Calculated properties

TiO2-II (Pbcn), +1% uniaxial strain along [001]
functional: PBEsol0
calculated minimum direct band gap: 4.928 eV
observed: unstrained TiO2 (anatase, I41/amd): smallest direct gap = 3.98 eV (experiment quoted from earlier work)

GeSb$_2$S$_4$, sheet
functional: PBE0@PBE
calculated minimum direct band gap: 1.344 eV

Lu2ZrN2S2 (P-6m2)
functional: rSCAN
calculated minimum direct band gap: 1.582 eV

cubic KZnF$_3$, uniaxial strain ∥ [001]: +2%
functional: PBE
calculated minimum direct band gap: 5.532 eV

CdSnGe2O7 (C2), +2% uniaxial strain along [100], other dimensions held
functional: PBEsol
calculated minimum direct band gap: 1.837 eV

Zn2HfSnO6 (R3)
functional: LDA
calculated minimum direct band gap: 2.642 eV

ordered Ba$_{0.5}$Ca$_{0.5}$TiO$_3$ (P4/mmm), uniaxially strained by +1% along [110], zero transverse strain
functional: B3LYP
calculated minimum direct band gap: 3.782 eV

In$_2$BAlN$_4$ (Cm)
functional: RPBE
calculated minimum direct band gap: 0.677 eV

barium titanium tin oxide (Ba$_2$TiSnO$_6$) (Fm$\bar{3}$m)
functional: LDA+U
calculated minimum direct band gap: 2.980 eV

ordered CsPbCl$_{1.5}$Br$_{1.5}$ (P$\bar{4}$m2), under biaxial strain of +3% in the (001) plane, other dimensions fixed
functional: PBEsol
calculated minimum direct band gap: 1.966 eV
observed: unstrained CsPbCl1.5Br1.5 (alloy, Pnma): band gap = 2.72 eV

As4S3Se3 (Cm), -2.25% biaxial strain in the (100) plane
functional: PBE+D3
calculated minimum direct band gap: 0.655 eV

1T-SnSe$_2$, +2% (0001) biaxial strain
functional: GW (G₀W₀@PBE)
calculated minimum direct band gap: 0.742 eV
observed: unstrained SnSe2 (CdI2 type (C6), P-3m1): smallest direct gap = 1.62 eV (direct transition, optical absorption)